Calculations on Cs3KH4S2Se2 (P1) with DFT-r2SCAN yield a volume of 31.0 Å³ per atom.
Calculations on NiFe$_7$ (#123) with DFT-PBEsol yield a volume of 11.0 Å³ per atom.
With CHGNet 0.3.0 (machine-learned potential), we obtain for AgMnSe2 (P-3m1) a volume of 20.8 Å³ per atom.
With DFT-HSE06, we obtain for AgRbS$_3$ (#15) a volume of 29.6 Å³ per atom.
With r2SCAN+D3(BJ), we obtain for Nb$_2$PdSe$_5$S (#8) a volume of 21.6 Å³ per atom.
With DFT-r2SCAN, we obtain for ZnNi$_2$V (#123) a volume of 11.6 Å³ per atom.
Calculations on TaSc$_4$PN$_4$ (#71) with MACE-MPA-0 (machine-learned potential) yield a volume of 12.4 Å³ per atom.
Calculations on GaMnMg$_2$N$_4$ (#31) with DFT-PBEsol yield a volume of 11.7 Å³ per atom.
With DFT-r2SCAN, we obtain for In$_2$AlCu$_9$ (#71) a volume of 13.2 Å³ per atom.
With MACE-MPA-0 (machine-learned potential), we obtain for SiSn (#58) a volume of 27.3 Å³ per atom.
With DFT-r2SCAN, we obtain for Ta2MoPt5 (Cmmm) a volume of 15.6 Å³ per atom.
Calculations on Cu$_2$Ta$_3$ (#69) with PET-MAD-S 1.6 (machine-learned potential) yield a volume of 15.5 Å³ per atom.
With PET-OMat-S (machine-learned potential), we obtain for AlFe$_2$B$_2$ (#127) a volume of 8.8 Å³ per atom. In experiments on AlFe2B2 (Cmmm), the volume is 9.28 Å³/atom (diffraction).
Calculations on CoLa$_2$Ba (#160) with PET-OMat-S (machine-learned potential) yield a volume of 37.4 Å³ per atom.
Calculations on Sn$_3$TaSSe$_7$ (#6) with BEEF-vdW yield a volume of 28.7 Å³ per atom.
Calculations on LaBa$_3$O$_4$ (#139) with DFT-PBEsol yield a volume of 19.4 Å³ per atom.